DFT-PBEsol gives BaI2 (P-62m) a G_VRH of 10.52 GPa, a modulus of elasticity (Hill average) of 27.77 GPa, an elastic stiffness c11 of 40.12 GPa, an elastic stiffness c12 of 22.41 GPa and an elastic stiffness c13 of 19.08 GPa.
PET-MAD-S 1.6 (machine-learned potential) gives ZrTi2VSi4 (Pmm2) (at 8 GPa) an average volume per atom of 14.5 Å^3/atom.
rev-vdW-DF2 predicts that a two-dimensional crystal of GaS (-3% biaxial strain in its plane) has an elastic strain energy of 17.68 meV/atom and a mean normal membrane stress (tension positive) of -3.510 N/m.
DFT-r2SCAN gives WO3 (P-421m) (+1.5% uniaxial strain along [110]) (remark: without LO-TO splitting) a highest phonon wavenumber at q = 0 (without LO–TO splitting) of 1051 cm⁻¹.
DFT-HSE06 gives Ba2ZrTiO6 (P4/mmm) a calculated band gap of 3.65 eV. Experiment gives Ba2ZrTiO6 (alloy, Pm-3m) a band gap of 3.3 eV (diffuse reflectance).
SevenNet-0 (machine-learned potential) predicts that Rb2Al2SO3 (R-3m) has a G_VRH of 28.16 GPa, a modulus of elasticity (Hill average) of 73.55 GPa, an elastic stiffness c11 of 140.6 GPa, an elastic stiffness c12 of 56.95 GPa, an elastic stiffness c13 of 24.98 GPa and an elastic stiffness c33 of 94.32 GPa.
DFT-PBEsol predicts that BeIBr (Ima2) (-1.2% biaxial strain in the (001) plane) has a calculated band gap of 4.86 eV.
DFT-PBEsol gives GeSi2O6 (C222) an average volume per atom of 14.7 Å^3/atom.
SevenNet-0 (machine-learned potential) gives Hf3Zr2O10 (R-3m) (at 16 GPa) an average volume per atom of 10.4 Å^3/atom.
DFT-PBEsol predicts that InF3 (R-3c) (started as R-3c) has an average volume per atom of 14.9 Å^3/atom. In experiments on it, the volume is 15.19 Å³/atom (diffraction).
PBEsol0 gives InAl2P2As (P3m1) a calculated lowest direct bandgap of 2.568 eV.
GW (G0W0 from PBE) gives GeSi3 (R3m) a calculated lowest direct bandgap of 1.763 eV.
DFT-PBEsol predicts that a two-dimensional crystal of Mn2AsPTe6 has a net magnetization of 0.39 μB per atom.
DFT-PBE predicts that Ga2AlN3 (P3m1) (remark: doubtful: it includes the strain energy of another functional's geometry) has a ΔEf of -0.75 eV atom⁻¹.
DFT-PBE predicts that GaAl2N3 (Cm) (-3.6% uniaxial strain along [100]) has an average volume per atom of 10.8 Å^3/atom.
DFT (LDA) predicts that SiO2 (P6222) (+1% biaxial strain in the (11-20) plane) (remark: doubtful) has a reciprocal of the direction-averaged inverse hole effective mass of 3.014 m0.